Simulation summary

Formula	Symmetry	System	lab value	Theory	Volume [Å³ per atom]
trigonal AlGa<sub>2</sub>Sb<sub>3</sub>	P3m1, trigonal	-	-	PBEsol	28.8
tetragonal SSeZn<sub>2</sub>	P-4m2, tetragonal	-3% biaxial strain in the (001) plane	-	PBEsol	20.2
hcp Mg	P63/mmc	-	volume 23.24 Å³/atom (diffraction)	LAK	22.3
rhombohedral InLiSe<sub>2</sub>	R-3m, rhombohedral	-	-	r2SCAN+D4	21.4
Al	Fm-3m	at 12 GPa	Al (Fm-3m) at ambient pressure: volume 16.60 Å³/atom (diffraction)	EAM (force field)	14.8
GaAl2AsP2	P3m1	-	-	PBEsol	21.2
AlN	-	+2% biaxial strain in the (0001) plane	unstrained AlN (P63mc): volume 10.43 Å³/atom (diffraction)	LDA	10.4
beta-N<sub>4</sub>Si<sub>3</sub>	-	started as P63/m	volume 10.39 Å³/atom (200 K, diffraction)	PBEsol	10.5
zinc-blende GaAs	F-43m	at 1 GPa	GaAs (F-43m) at ambient pressure: volume 22.59 Å³/atom (diffraction)	Tersoff (force field)	22.3
tetragonal CTiW	I-4m2, tetragonal	-	-	LDA	12.4
zinc-blende ZnSe	F-43m	-	volume 22.76 Å³/atom (diffraction)	PBE+D3(BJ)	23.3
ε-Ti2N	P42/mnm	+2.4% uniaxial strain along [110]	unstrained Ti2N (P42/mnm): volume 12.37 Å³/atom (diffraction)	GFN1-xTB (tight binding)	12.4